| Compound | Space group | Case | Method | Remark | Result | measured |
|---|---|---|---|---|---|---|
| La4Al3InSe8 | Cm | - | PET-OMat-S (machine-learned potential) | - | Voigt–Reuss–Hill shear modulus 31.44 GPa; VRH Young's modulus 79.27 GPa; highest Γ-point phonon frequency of the simulation cell 313.9 1/cm; mixing energy relative to LaInSe2 and LaAlSe2 in the Pmc21 structure 2.975 meV per atom; ν (Hill average) 0.261; longitudinal sound velocity v_l (polycrystalline) 4.160 km/s | - |
| Y3PTe2 | P-3m1 | (10-10) surface, 10.7 Å film | PBEsol | - | D(E) averaged from about 0.2 eV below to about 0.2 eV above E_F 0.594 states/eV per atom | - |
| orthorhombic IrNiGe2 (iridium nickel germanide) | Pmc21 | - | r2SCAN | - | D(E) averaged from about 0.2 eV below to about 0.2 eV above E_F 0.288 states/eV per atom | - |
| rhombohedral Sc-Rh-Zn-Sn compound Sc2Rh4ZnSn | R-3m | (10-10) surface plane, 6.4 Å thick film | PBEsol | - | γ_surf 2.0 J/m² | - |
| PbFCl-type TbOCl | - | (100) surface plane, 5.8 Å thick film | HSE06 | - | largest atomic spin magnetic moment 5.892 μB | - |
| cubic W-Cr compound WCr3 | Fm-3m | (110) surface plane, 10.3 Å thick film | PBEsol | - | average nearest-neighbor distance ⟨d_NN⟩ 2.443 Å; slab thickness between the outermost nuclei 8.275 Å; shortest interatomic distance d_min 2.402 Å | - |
| Nb3Ge2 | P4/mbm | (100) surface, 3.4 Å film | HSE03 | - | theoretical band-gap energy 0.0 eV | - |
| orthorhombic Al1 Ge1 O5 Y1 | Pbam | Ga substitutional on Al, 1/4 substitution | r2SCAN | - | theoretical largest eigenvalue gap in the neighborhood of the Fermi level 4.646 eV; theoretical energy of the lowest unoccupied state relative to the highest occupied state 4.646 eV | - |
| tetragonal Ti-W-Cu compound TiWCu | P4/nmm | (100) surface plane, 4.7 Å thick film | vdW-DF | - | D(E) averaged from about 0.2 eV below to about 0.2 eV above E_F 1.048 states/eV per atom | - |
| tetragonal Zr-Pd-In compound ZrPdIn2 | P4/mmm | - | r2SCAN | - | a 3.219 Å; cell parameter along the c axis 7.584 Å; density ρ 9.027 g/cm3; average nearest-neighbor distance ⟨d_NN⟩ 2.894 Å; shortest interatomic distance d_min 2.820 Å | - |
| orthorhombic BaMgLa2O5 (barium magnesium lanthanum oxide) | Immm | K substitutional on Ba, 1/5 substitution | MS1 | doubtful: it includes the strain energy of another functional's geometry | energy of substitution 3.8 eV | - |
| monoclinic Pd5S2 (palladium sulfide) | C2/c | - | HSE06 | - | D(E) averaged from about 0.4 eV below to about 0.4 eV above E_F 0.384 states/eV per atom | - |
| monoclinic PtNb2Se6 (platinum niobium selenide) | C2/m | neutral Se vacancy (site 3 of 3), 27-atom cell, chemical potentials of the pure elements | PBEsol | doubtful: it includes the strain energy of another functional's geometry | E_f 1.9 eV | - |
| tetragonal Mn-Pd-Ni-Ga compound MnPdNiGa | I-4m2 | (100) surface plane, 9.5 Å thick film | HSE06 | - | theoretical band-gap energy 0.0 eV | - |
| tetragonal PaP2 (protactinium phosphide) | P4/nmm | neutral P vacancy (5-fold site), calculated in a cell of 24 atoms | PBEsol | - | D(E) averaged from about 0.4 eV below to about 0.4 eV above E_F 0.966 states/eV per atom | - |
| tetragonal Zr4PtSi (zirconium platinum silicide) | P4/mcc | neutral Pt self-interstitial, 24-atom cell, chemical potentials of the pure elements | LDA | doubtful: it includes the strain energy of another functional's geometry | E_f 0.8 eV | - |
| hexagonal Ta2S3 (tantalum sulfide) | P6322 | Sb substitutional on Ta (site 1 of 3), 1/24 substitution | r2SCAN | - | a 5.782 Å; cell parameter along the c axis 12.58 Å; average distance from the dopant site to its 6 nearest neighbors 2.692 Å; relative change in volume per atom 1.666 % | - |
| orthorhombic Sr-Ag compound Sr2Ag | Pnma | (001) surface plane, 11.1 Å thick film | rev-vdW-DF2 | doubtful: it includes the strain energy of another functional's geometry | γ_surf 0.5 J/m² | - |
| hexagonal CaZnGe (calcium zinc germanide) | P63/mmc | (11-20) surface plane, 6.4 Å thick film | r2SCAN | - | average nearest-neighbor distance ⟨d_NN⟩ 2.635 Å; slab thickness between the outermost nuclei 4.663 Å; shortest interatomic distance d_min 2.391 Å | - |
| hexagonal Sr-Ag-Cu compound SrAgCu | P-6m2 | (11-20) surface plane, 13.4 Å thick film | HSE06 | - | D(E) averaged from about 0.2 eV below to about 0.2 eV above E_F 0.326 states/eV per atom | - |
| orthorhombic Ti-Ni-Cu-Al compound TiNi2CuAl2 | Amm2 | neutral B in an interstitial position, calculated in a cell of 24 atoms | LDA | - | D(E) averaged from about 0.4 eV below to about 0.4 eV above E_F 0.651 states/eV per atom | - |
| orthorhombic YCuO3 (yttrium copper oxide) | Pnma | (100) surface plane, 6.2 Å thick film | HSE06 | - | conduction band minimum below the vacuum level 5.1 eV | - |
| trigonal Co2AlGe2 (cobalt aluminum germanide) | P-3m1 | (0001) surface plane, 9.4 Å thick film | v2-sregTM | - | D(E) averaged from about 0.2 eV below to about 0.2 eV above E_F 0.403 states/eV per atom | - |
| Ti6N5 | C2/m | - | r2SCAN | - | volume per atom 10 Å³ per atom | - |
| double perovskite Sr2CoWO6 | I4/m | - | LDA | not the ground state | D(E) averaged from about 0.2 eV below to about 0.2 eV above E_F 0.484 states/eV per atom; spin polarization near E_F -97.89 %; largest atomic spin magnetic moment 2.558 μB | Sr2CoWO6 (P21/c): ordered moment = 2.35 μB (powder, for Co, 4 K, neutron diffraction) |
| In8Te2Se3S3 | - | N substituting for Se (site 3 of 3) in a sheet, 1 in 6 | r2SCAN | doubtful | conduction band minimum below the vacuum level 5.0 eV | - |
| tetragonal Sc-Pd-Ag compound Sc3PdAg2 | P4/mmm | neutral Pd vacancy, calculated in a cell of 24 atoms | AM05 | - | D(E) averaged from about 0.4 eV below to about 0.4 eV above E_F 1.013 states/eV per atom | - |
| hexagonal Ca-Au-In compound CaAu2In | P63/mmc | (10-10) surface plane, 8.1 Å thick film | PBEsol | doubtful | D(E) averaged from about 0.2 eV below to about 0.2 eV above E_F 0.522 states/eV per atom | - |
| tetragonal Ga3 N1 P2 | I-4m2 | neutral Ga self-interstitial, calculated in a cell of 30 atoms | PBEsol | doubtful: the moment doesn't fit the electron count, so bands are partly filled on this k-mesh | total magnetization of the cell 0.775 μB; largest atomic spin magnetic moment 0.096 μB | - |
| tetragonal Hg1 S1 Se2 Zn2 | I-4m2 | - | HSE06 | - | volume per atom 24 Å³ per atom | - |
| rhombohedral Ba-Pt-Zn-In compound BaPtZnIn | R3m | (11-20) surface plane, 9.0 Å thick film | HSE06 | doubtful: it includes the strain energy of another functional's geometry | γ_surf 0.7 J/m² | - |
| Cu2MoCl6 (copper molybdenum chloride) | - | neutral Cu vacancy in a sheet, 36-atom cell, chemical potentials of the pure elements | r2SCAN+D3(BJ) | doubtful: it includes the strain energy of another functional's geometry | E_f 0.4 eV | - |